Simulation summary

Formula  Symmetry  System  Method  Remark  Result  experimental value
WSSe  -  sheet, +1.6% biaxial strain in its plane  r²SCAN  doubtful  electron affinity 4.45 eV  -
InGa3N3As  P3m1, no. 156  -  GFN1-xTB (tight binding)  -  bulk modulus B_0 78 GPa  -
HfZrTi2Nb2N6  P3m1, no. 156  +2.4% (0001) biaxial strain  PBEsol  -  a-axis length 3.164 Å; unit-cell edge length c 29.67 Å; crystallographic density D_x 8.203 g cm⁻³; avg. NN distance r_NN 2.187 Å; d_min(Ti–first shell) 2.123 Å; longest Ti bond length in the first coordination shell 2.213 Å  -
CuGaAsBr  I2_12_12_1, no. 24  -  HSE06  -  calculated band gap E_g 1.00 eV  -
GaAsP2Se6  R3  -  vdW-DF-cx  -  ΔH_f -0.09 eV per atom  -
C-type Lu2Si2O7  -  -  PBEsol  -  d_min(Si–first shell) 1.634 Å; longest Si bond length in the first coordination shell 1.643 Å  -
TiMoCSi  R3m, no. 160  under +2.4% shear between [11-20] and [1-100]  PBEsol  -  density of states N(E) averaged over approximately E_F ± 0.2 eV 0.776 states/eV per atom; mean Fermi velocity ⟨v_F⟩ 3.543 10⁵ m/s; total energy per atom referenced to zero strain 1.554 meV per atom; τ 1.660 GPa  -
YLuAl2O6  P-3m1, no. 164  -  mBJ  -  m_h* (harmonic average over directions) 1.775 m0  -
α-quartz GeO2  P3_121, no. 152  -  SevenNet-0 (machine-learned potential)  -  mean atomic volume 14.3 Å3/atom  volume 13.53 Å³/atom (diffraction)
PtGa4  Fmmm, no. 69  -  revTPSS  -  density of states N(E) averaged over approximately E_F ± 0.4 eV 0.357 states/eV per atom  -
CoCu5  P-3m1, no. 164  -  EAM (force field)  without LO-TO splitting  highest-frequency Γ mode without LO–TO splitting 288 cm⁻¹  -
RbKSn2O3  R-3m  +0.5% biaxial strain in the (0001) plane  PBEsol  -  lowest optical phonon frequency at Γ (imaginary shown as negative) -42.81 cm⁻¹  -
ZrI4  P2/c, no. 13  -  PBE+D3(BJ)  -  mean atomic volume 39.8 Å3/atom  -
GaAlWO6  P-42_1m, no. 113  +1% (001) biaxial strain  SevenNet-0+D3(BJ) (machine-learned potential)  -  mean atomic volume 10.4 Å3/atom  -
Cr  Im-3m, no. 229  -  LDA  -  bulk modulus B_0 305 GPa  bulk modulus 160.2 GPa
alpha-Ta5Si3  -  -  PBEsol  -  density of states N(E) averaged over approximately E_F ± 0.4 eV 0.377 states/eV per atom  -